crystal  space group  system  theory  remark  volume [Å³ per atom]  experiment
ordered AlP0.2Sb0.8  I-4  under 1.5 GPa  GGA-PBEsol  -  26.6  -
PtAg4  R-3m  -  LDA  -  15.7  -
PuNaCO5  P6_3/mmc  -  r²SCAN  -  12.7  -
AlGa2B2N5  R3m  -  PET-OMat-S (machine-learned potential)  -  9.2  -
BiTeF  P6_3mc  -  r2SCAN+D3(BJ)  -  26.9  -
ordered SrMgZn0.5Hg1.5Si2  P1  -  PET-OMAD-S (machine-learned potential)  doubtful  21.5  -
BiIn2Ni3  P6/mmm  P6/mmm-ordered, unlike-pair fraction 67%  MACE-MPA-0 (machine-learned potential)  -  18.1  -
Cu6Pt5Ni3Co2  P1  P1-ordered, unlike-pair fraction 59%  GGA-PBEsol  -  12.4  -
Cu2BaSe2  Pnma  +1.2% (001) biaxial strain  r²SCAN  -  22.0  unstrained Cu2BaSe2 (Pnma): volume = 21.75 Å³/atom (diffraction)
LiLuO2  I41/amd  -  HSE  -  12.1  -
TiCl2  Fmm2  -  r2SCAN+D3(BJ)  -  19.2  -
Sc4PSeS2  Imma  Imma-ordered, unlike-pair fraction 62%  r²SCAN  -  18.8  -
NpLi3S4  Fmmm  -  GGA-PBEsol  -  17.8  -
BaLaFe4O7  I-4  -  MACE-MPA-0 (machine-learned potential)  -  15.2  -
ordered Cd0.75Zn0.25S  R-3m  under 4 GPa  GGA-PBEsol  -  18.0  -
PbBi2FeO6  R3  R3-ordered, unlike-pair fraction 42%  PET-OMat-S (machine-learned potential)  -  14.7  -
SnCuNi2  Fm-3m  +1% [110] uniaxial strain  SOGGA11  -  14.3  unstrained SnCuNi2 (Fm-3m): volume = 13.05 Å³/atom (diffraction)
ordered Si1.5Ge0.5C  Cm  -  GGA-PBEsol  -  13.1  -
ordered Mo0.5W0.5Pt2Si3  Pm  -  r²SCAN  -  14.7  -
HgCuAgY3Al3  P-6  -  GGA-PBEsol  -  20.3  -
ordered In0.4Ga0.6P  Cm  -  HSE  -  22.3  -
Cr3Ti2Sc  P4/mmm  +1.2% (001) biaxial strain  SevenNet-l3i5 (machine-learned potential)  -  15.2  -
GaZr2B  R-3m  +0.5% (11-20) biaxial strain  r²SCAN  -  17.8  -
Al2Ga4InSb7  R3m  -3% (0001) biaxial strain  r²SCAN  -  28.6  -
BiCa3ClBr2  P4/mmm  -  SCAN  -  32.1  -
Al6Cu2AgNi  P3m1  -  r²SCAN  -  15.0  -
Mo3NbTiTa  P2/m  -  PET-MAD-S 1.6 (machine-learned potential)  -  16.6  -
ordered In0.8Ga0.2N  I-4m2  -  GGA-PBEsol  -  14.6  -
ordered Ba0.5Sr0.5Nb2O6  P2/m  -1.2% (100) biaxial strain  r²SCAN  -  13.5  -
Pd3Mo  P6_3/mmc  -  HSE  -  14.7  -
Ga2Al2In2Te5Se  Cm  +1.5% [010] uniaxial strain  HSE06+D3  -  32.2  -
MnLiCs2I6  P-3m1  -  WC  -  36.0  -